First-principles data

Within DFT-PBEsol, Co2FeAl (space group Fm-3m) (-1.5% uniaxial strain along [111]) (remark: without LO-TO splitting) is found to have a highest optical phonon frequency at Γ of 380 cm⁻¹. Within DFT-r2SCAN, Al₃GaBAs₅ (space group #160) (+1.5% (0001) biaxial strain, out-of-plane dimension fixed) (remark: without LO-TO splitting) is found to have a highest optical phonon frequency at Γ of 623 cm⁻¹. SnZnAg₂ (space group #65) was studied in DFT-PBEsol (remark: without LO-TO splitting), where its highest optical phonon frequency at Γ equals 164 cm⁻¹. Within PET-OMat-S (machine-learned potential), Al₂Co₃Ge (space group #65) (remark: without LO-TO splitting) is found to have a highest optical phonon frequency at Γ of 359 cm⁻¹. Al₉Nb₂Ta (space group #69) was studied in DFT-PBEsol (remark: without LO-TO splitting), where its highest optical phonon frequency at Γ equals 381 cm⁻¹. CaSnTe2 (space group R-3m) was studied in DFT-r2SCAN (remark: without LO-TO splitting), where its highest optical phonon frequency at Γ equals 182 cm⁻¹. Within PET-OMat-S (machine-learned potential), Ni₂CaSi (space group #59) (remark: without LO-TO splitting) is found to have a highest optical phonon frequency at Γ of 407 cm⁻¹. Within DFT-PBEsol, RuTaLiSi (space group #216) (remark: without LO-TO splitting) is found to have a highest optical phonon frequency at Γ of 473 cm⁻¹. Within DFT-r2SCAN, Li₂AuHf (space group #216) (remark: without LO-TO splitting) is found to have a highest optical phonon frequency at Γ of 398 cm⁻¹. MgScNO (space group P4/mmm) (at 10 GPa) was studied in PET-OMAD-S (machine-learned potential) (remark: without LO-TO splitting), where its highest optical phonon frequency at Γ equals 578 cm⁻¹. Ca2Zn3La (space group P4/mmm) was studied in DFT-PBEsol (remark: without LO-TO splitting), where its highest optical phonon frequency at Γ equals 170 cm⁻¹. Within DFT-PBEsol, ordered InAs₀.₂Sb₀.₈ (space group #160) (at the lattice parameters of Ga₅AsSb₄) (remark: without LO-TO splitting) is found to have a highest optical phonon frequency at Γ of 255 cm⁻¹. SiSe₂ (space group #122) (at p = 1.5 GPa) was studied in DFT-r2SCAN (remark: without LO-TO splitting), where its highest optical phonon frequency at Γ equals 456 cm⁻¹. In the lab, SiSe2 (bulk chain structure of edge-sharing tetrahedra, Ibam) at ambient pressure shows a highest zone-centre phonon of 515 cm⁻¹ (Raman). HgSn₃SeTe₃ (space group #38) was studied in DFT-PBEsol (remark: without LO-TO splitting), where its highest optical phonon frequency at Γ equals 138 cm⁻¹. ordered Al₀.₇₅Ga₀.₂₅O (space group #1) (-1.2% [001] uniaxial strain) was studied in DFT-r2SCAN (remark: without LO-TO splitting), where its highest optical phonon frequency at Γ equals 763 cm⁻¹. NiMoAs (space group #189) was studied in DFT-PBEsol (remark: without LO-TO splitting), where its highest optical phonon frequency at Γ equals 303 cm⁻¹. Within DFT-r2SCAN, Sc₂S₂O₆ClF (space group #6) (at the lattice parameters of Sc₂Se₂O₆ClF) (remark: without LO-TO splitting) is found to have a highest optical phonon frequency at Γ of 1021 cm⁻¹. ordered Ga₀.₂Al₀.₈As₀.₄P₀.₆ (space group #119) was studied in PET-OMAD-S (machine-learned potential) (remark: without LO-TO splitting), where its highest optical phonon frequency at Γ equals 450 cm⁻¹. Within DFT-HSE06, Ir₂Sc₃Hf (space group #42) (at the lattice parameters of HfSc₃Co₂) (remark: without LO-TO splitting) is found to have a highest optical phonon frequency at Γ of 296 cm⁻¹. delafossite InCuO₂ (+1.5% [11-20] uniaxial strain) was studied in HISS (remark: without LO-TO splitting), where its highest optical phonon frequency at Γ equals 702 cm⁻¹. Experiment gives unstrained InCuO2 (3-layer polytype, R-3m) a highest zone-centre phonon of 678 cm⁻¹ (powder, Raman). Within DFT-PBEsol, NbSi2 (space group Cmcm) (+2.4% biaxial strain in the (001) plane) (remark: without LO-TO splitting) is found to have a highest optical phonon frequency at Γ of 427 cm⁻¹. GaCu₃ (space group #139) was studied in HSE12 (remark: without LO-TO splitting), where its highest optical phonon frequency at Γ equals 218 cm⁻¹. ordered Cd₀.₅Hg₀.₂₅Zn₀.₂₅Se₀.₇₅S₀.₂₅ (space group #25) (+2.4% (001) biaxial strain, out-of-plane dimension fixed) was studied in PET-MAD-S 1.6 (machine-learned potential) (remark: without LO-TO splitting), where its highest optical phonon frequency at Γ equals 248 cm⁻¹. Within vdW-DF3-opt1, antifluorite Mg₂C (under biaxial strain of +1.5% in the (001) plane) (remark: without LO-TO splitting) is found to have a highest optical phonon frequency at Γ of 384 cm⁻¹.